[DFT (PBEsol)] Ti4CoSe8 (C2/m) (remark: without LO-TO splitting): ω_max(Γ) = 317 cm-1
[PET-OMat-S (machine-learned potential)] FeZn2InN (P4/mmm) (remark: not the ground state; without LO-TO splitting): ω_max(Γ) = 669 cm-1
[PET-MAD-S 1.6 (machine-learned potential)] HfMoSi3C5 (P3m1) (remark: without LO-TO splitting): ω_max(Γ) = 901 cm-1
[PET-OMat-S (machine-learned potential)] Cu2NiSn3 (Cmmm) (remark: without LO-TO splitting): ω_max(Γ) = 202 cm-1
[DFT (PBEsol)] Al6AsS4 (Cmcm) (remark: without LO-TO splitting): ω_max(Γ) = 421 cm-1
[MACE-MPA-0 (machine-learned potential)] BaNdPt4 (F-43m) (remark: without LO-TO splitting): ω_max(Γ) = 181 cm-1
[SevenNet-0 (machine-learned potential)] Mn4FeIr3 (I4/mmm) (remark: without LO-TO splitting): ω_max(Γ) = 263 cm-1
[MACE-MPA-0 (machine-learned potential)] LaO3 (Cmcm) (remark: without LO-TO splitting): ω_max(Γ) = 1045 cm-1
[HSE06+D3(BJ)] phenanthrene (C14H10), pressure: 3 GPa (remark: without LO-TO splitting): ω_max(Γ) = 3276 cm-1; vs observed: C14H10 (P21) at ambient pressure: highest zone-centre phonon = 3088 cm⁻¹ (295 K, Raman scattering)
[SevenNet-0+D3(BJ) (machine-learned potential)] YTaO4 (P21) (remark: without LO-TO splitting): ω_max(Γ) = 780 cm-1; vs observed: YTaO4 (C2/c): highest zone-centre phonon = 825 cm⁻¹ (powder, Raman at room temperature)
[MACE-MPA-0 (machine-learned potential)] Zr8Nb (I4/mmm) (remark: without LO-TO splitting): ω_max(Γ) = 130 cm-1
[MACE-MPA-0 (machine-learned potential)] MgVRh4Ga2 (P4/mmm) (remark: without LO-TO splitting): ω_max(Γ) = 300 cm-1